[r2SCAN] Ti4SiCN2 (space group Pmm2), lattice fixed to that of Mo4SiCN2: computed band gap Eg = 0.0 eV
[PET-OMat-S (machine-learned potential)] Ag2ZnGeTe4 (space group I-42m) (remark: without LO-TO splitting): highest phonon wavenumber at q = 0 (without LO–TO splitting) = 204 cm^-1
[BLYP] Al3B2As5 (space group I-4m2): cell volume per atom = 20 A^3/atom
[HSE06] YMoO3 (yttrium molybdenum oxide) (space group Pnma), under uniaxial strain of +1.2% in the [001] direction (remark: not the ground state): unit cell dimension a = 5.745 Å, b-axis length = 7.806 Å, c = 5.461 Å, crystal density = 6.316 g/cc, average distance from each atom to its closest neighbor = 2.131 Å, shortest Y–neighbor distance in the first coordination shell = 2.231 Å
[PET-MAD-S 1.6 (machine-learned potential)] Na2Fr2TeSe (space group Imma): bulk modulus B0 = 15 GPa
[PET-OMat-S (machine-learned potential)] V2AlC (space group R3m): cell volume per atom = 12 A^3/atom
[PBEsol] YIn2GaN4 (yttrium indium gallium nitride) (space group P3m1): c13 = 94.32 GPa, c33 = 228.3 GPa, c44 = 27.73 GPa, Poisson's ratio (Voigt–Reuss–Hill average) = 0.356, longitudinal sound velocity vl (polycrystalline) = 5.592 km/s, S-wave velocity of the polycrystalline material = 2.643 km/s
[PBEsol] zvyagintsevite (PbPd3): Poisson's ratio (Voigt–Reuss–Hill average) = 0.346, longitudinal sound velocity vl (polycrystalline) = 4.189 km/s, S-wave velocity of the polycrystalline material = 2.034 km/s, Debye temperature derived from elastic moduli = 267.5 K
[MACE-MPA-0 (machine-learned potential)] Ta-Mo compound TaMo4 (space group R-3m): formation energy per atom = -0.1 eV per atom
[r2SCAN] ZnNbF6 (space group P312): average DOS within approximately ±0.2 eV of the Fermi level = 1.549 states/eV per atom
[PBEsol] gallium antimonate (space group F-43m): CBM effective mass = 0.29 m0
[HSE06] Cd3Hg2Se5 (cadmium mercury selenide) (space group I-4m2), under uniaxial strain of +1% in the [100] direction: computed smallest direct gap = 0.700 eV, strain-induced change in total energy = 0.420 meV per atom, uniaxial normal stress (compression negative) = 0.464 GPa
[GW (G0W0 from r²SCAN)] Na2Ag3Br5 (sodium silver bromide) (space group C2/m): computed band gap Eg = 3.1 eV
[r2SCAN] Mg2Zn3O5 (space group Cm), on the lattice of Cd2Zn3O5: lowest ω_opt(Γ) (< 0 if imaginary) = 113.1 cm^-1
[PBEsol] Al4Co4SiGe3 (space group I4mm): cell volume per atom = 14 A^3/atom
[r2SCAN] HfPbO4 (hafnium lead oxide) (space group I-4m2): cell volume per atom = 15 A^3/atom
[r²SCAN+rVV10] Co-Ni-Ru compound Co2NiRu5 (space group I4/mmm): average DOS within approximately ±0.2 eV of the Fermi level = 1.147 states/eV per atom, spin polarisation near the Fermi level = -3.74 %, largest local spin magnetic moment μ_spin = 1.585 μB
[LDA] MnCaSi2O6 (space group R-3), under uniaxial strain of -1% in the [11-20] direction: magnetic moment per atom = 0.5 Bohr magnetons per atom
[r2SCAN] Sb2Ga2Al3As7 (space group R3m): crystal density = 4.543 g/cc, average distance from each atom to its closest neighbor = 2.494 Å, unit cell dimension a = 4.021 Å, c = 77.41 Å, average nearest-neighbor distance at the 4-coordinate Sb site = 2.863 Å
[HSE06] VAu3SSe3 (space group R3m): crystal density = 6.987 g/cc, average distance from each atom to its closest neighbor = 2.373 Å, unit cell dimension a = 8.393 Å, c = 10.64 Å, average nearest-neighbor distance at the 4-coordinate Au site = 2.531 Å
[PBEsol] manganese distannide (space group I4/mcm): magnetic moment per atom = 0.7 Bohr magnetons per atom
[PBEsol] zinc monoselenide, under uniaxial strain of -0.5% in the [110] direction (remark: without LO-TO splitting): highest phonon wavenumber at q = 0 (without LO–TO splitting) = 211 cm^-1; vs lab value: unstrained ZnSe (zincblende, F-43m): highest zone-centre phonon = 207 cm⁻¹ (Raman scattering)
[sX-LDA] Ir-Pt-Al compound IrPt2Al2 (space group P-3m1), at 5 GPa: computed band gap Eg = 0.0 eV
[TM] Ru-Pt compound Ru7Pt (space group Fmm2): computed band gap Eg = 0.0 eV
[N12] KInO2 (potassium indium oxide) (space group P6_3/mmc), (11-20) plane strained biaxially by +2%, remaining dimensions unchanged (remark: without LO-TO splitting): highest phonon wavenumber at q = 0 (without LO–TO splitting) = 485 cm^-1
[v2-sregTM] Pd-Ni-Sn compound Pd2NiSn (space group Fm-3m): average DOS within approximately ±0.2 eV of the Fermi level = 0.588 states/eV per atom, Fermi-surface average of vF = 5.904 10⁵ m/s
[HSE06+D3(BJ)] Zr2PbGeS6Se2 (space group Cm), +1% biaxial strain in the (100) plane, other dimensions held: computed band gap Eg = 1.2 eV
[PBEsol+DMFT] TiMn2Ga (space group Fm-3m), +2.4% biaxial strain in the (001) plane: largest paramagnetic-state d-shell local moment at long times = 2.159 μB, largest unscreened (instantaneous) d-shell local moment = 2.814 μB
[r2SCAN] LiFeF4 (space group Cmmm), +1.6% uniaxial strain along [100]: magnetic moment per atom = 0.0 Bohr magnetons per atom
[PBEsol] CaAgAsO4 (space group Cmcm): lowest ω_opt(Γ) (< 0 if imaginary) = 37.65 cm^-1
[PET-OMat-S (machine-learned potential)] B4P2AsSb (space group Amm2): lowest ω_opt(Γ) (< 0 if imaginary) = 116.3 cm^-1, lattice thermal conductivity (κxx + κyy + κzz)/3 at 300 K = 169.8 W/(m·K), isotropic average of the lattice thermal conductivity tensor at 300 K in the absence of isotopic disorder = 196.2 W/(m·K)
[PBEsol] RhBaSbO6 (space group P312): formation energy per atom = -1.6 eV per atom